Simulation summary

When AuScCl4 [C2/m, no. 12] (at 6 GPa) is calculated with PBE+D3(BJ), the cell volume per atom is 21 Å3/atom.
Experimentally, IrO2 (P42/mnm) has a volume of 10.68 Å³/atom (diffraction). When fluorite iridium(IV) oxide [Fm-3m, no. 225] is calculated with GGA-PBE, the cell volume per atom is 10 Å3/atom.
Measurements on unstrained PaIr3 (Pm-3m) find a volume of 16.57 Å³/atom (diffraction). We ran r2SCAN+SOC on PaIr3 [Pm-3m, no. 221] (biaxially strained by -2.4% in the (001) plane) and found that its cell volume per atom is 16 Å3/atom.
We ran GGA-PBEsol on MgAl [R-3m, no. 166] (uniaxial [1-100] strain of +1%) and found that its cell volume per atom is 19 Å3/atom.
As measured, ScPt (Pm-3m) has a volume of 17.45 Å³/atom (diffraction). We ran rev-vdW-DF2 on B2 ScPt [Pm-3m, no. 221] and found that its cell volume per atom is 18 Å3/atom.
When ordered W0.5Mo0.5S2 [P-6m2, no. 187] (biaxially strained by -1% in the (0001) plane) is calculated with PBE+D3(BJ), the cell volume per atom is 17 Å3/atom.
We ran GFN1-xTB (tight binding) on InGa2N3 [P63mc, no. 186] and found that its cell volume per atom is 14 Å3/atom.
When Ba2NiMoS6 [Fm-3m] is calculated with GGA-PBEsol, the cell volume per atom is 21 Å3/atom.
We ran r2SCAN meta-GGA on Ag2CuSn [P3m1, no. 156] (at 6 GPa) and found that its cell volume per atom is 17 Å3/atom.
When TiWN [Cm, no. 8] (biaxially strained by -2.25% in the (001) plane) is calculated with PET-OMAD-S (machine-learned potential), the cell volume per atom is 12 Å3/atom.
We ran GGA-PBEsol on Heusler MnCo2Sb and found that its cell volume per atom is 13 Å3/atom.
We ran SCAN on BeSc2P2S [P-6m2] and found that its cell volume per atom is 21 Å3/atom.
In the lab, unstrained NiSi (Pnma) shows a volume of 12.10 Å³/atom (diffraction). When B31 nickel monosilicide (biaxially strained by -1.2% in the (100) plane) is calculated with PET-OMAD-S (machine-learned potential), the cell volume per atom is 12 Å3/atom.
When TiVO3 [R3c, no. 161] (biaxially strained by +1% in the (10-10) plane) is calculated with PET-OMat-S+D3(BJ) (machine-learned potential), the cell volume per atom is 11 Å3/atom.
When PbCdS2 [P-6m2, no. 187] is calculated with DFT-LDA, the cell volume per atom is 28 Å3/atom.
When ordered LiTa0.5Nb0.5O3 [R3, no. 146] (uniaxial [11-20] strain of +0.8%) is calculated with PET-MAD-S 1.6 (machine-learned potential), the cell volume per atom is 11 Å3/atom.